compound & symmetry & case & method & remark & result & measured \\
\hline
Al$_4$TaTi & I-4m2, #119 & substitutional Cd on the Al site (next to 8 Al and 4 Ti), sublattice concentration 1/16 & HSE06 & - & density of states within about 0.4 eV of the Fermi level 0.380 states/eV per atom & - \\
L12 Fe$_3$Ga & - & - & AM05 & - & density of states within about 0.4 eV of the Fermi level 0.683 states/eV per atom; spin polarisation near the Fermi level -34.70 %; largest spin moment on one atom 2.355 μB & Fe3Ga (Fm-3m): ordered moment 2.5 μB (for Fe) \\
Hf$_3$Y$_2$Zn$_2$ & R3m, #160 & - & r2SCAN & - & density of states within about 0.4 eV of the Fermi level 0.646 states/eV per atom & - \\
HfPd14Ag & P4/mmm & neutral Pd vacancy (site 5 of 5), 32-atom cell & PBEsol & - & density of states within about 0.4 eV of the Fermi level 1.116 states/eV per atom & - \\
Nb$_2$PtS$_6$ & - & isolated sheet & PBEsol & - & density of states within about 0.4 eV of the Fermi level 0.169 states/eV per atom & - \\
RuSiZr & Cc, #9 & neutral Ru on the Zr site (11-fold site), calculated in a cell of 36 atoms & r²SCAN+SOC & doubtful: the average over energy may be far from the value at the Fermi level itself, and can even change the other way & density of states within about 0.4 eV of the Fermi level 0.411 states/eV per atom & - \\
Au$_4$Ti & C2/m, #12 & substitutional Ni on the Au site, sublattice concentration 1/24 & r2SCAN & - & density of states within about 0.4 eV of the Fermi level 0.526 states/eV per atom & - \\
Rh$_5$Ti & Cmmm, #65 & substitutional Zr on the Ti site, sublattice concentration 1/6 & HSE06 & - & density of states within about 0.4 eV of the Fermi level 0.694 states/eV per atom & - \\
Al$_5$FeSc & P4/mmm, #123 & neutral missing Al atom (11-fold site), calculated in a cell of 28 atoms & r2SCAN & doubtful: the average over energy may be far from the value at the Fermi level itself, and can even change the other way & density of states within about 0.4 eV of the Fermi level 0.453 states/eV per atom & - \\
Rh$_4$Y$_3$Zr & P4/mmm, #123 & substitutional Hf on the Y site (14-fold site), sublattice concentration 1/12 & mBEEF & - & density of states within about 0.4 eV of the Fermi level 0.584 states/eV per atom & - \\
Sr2Ag5Al3 & C222 & Li substituting for Ag (site 4 of 4), 1 in 15 & HSE06 & - & density of states within about 0.4 eV of the Fermi level 0.284 states/eV per atom & - \\
AgMn$_2$Se$_4$Sn & I-42m, #121 & - & r2SCAN & - & density of states within about 0.4 eV of the Fermi level 0.326 states/eV per atom; largest spin moment on one atom 4.174 μB & - \\
Mo$_3$N$_6$TiZr$_2$ & P312, #149 & neutral missing Zr atom (site 2 of 2), calculated in a cell of 36 atoms & OFR2 & - & density of states within about 0.4 eV of the Fermi level 0.397 states/eV per atom & - \\
Al$_2$IrMg$_4$Pt & P-6m2, #187 & - & r²SCAN+SOC & - & density of states within about 0.4 eV of the Fermi level 0.410 states/eV per atom & - \\
Ge$_2$Mg$_2$Y & I4/mmm, #139 & substitutional La on the Y site, sublattice concentration 1/5 & PBEsol & - & density of states within about 0.4 eV of the Fermi level 0.405 states/eV per atom & - \\
Ag$_5$CaMg & I-4m2, #119 & substitutional Au on the Mg site, sublattice concentration 1/4 & r2SCAN & - & density of states within about 0.4 eV of the Fermi level 0.338 states/eV per atom & - \\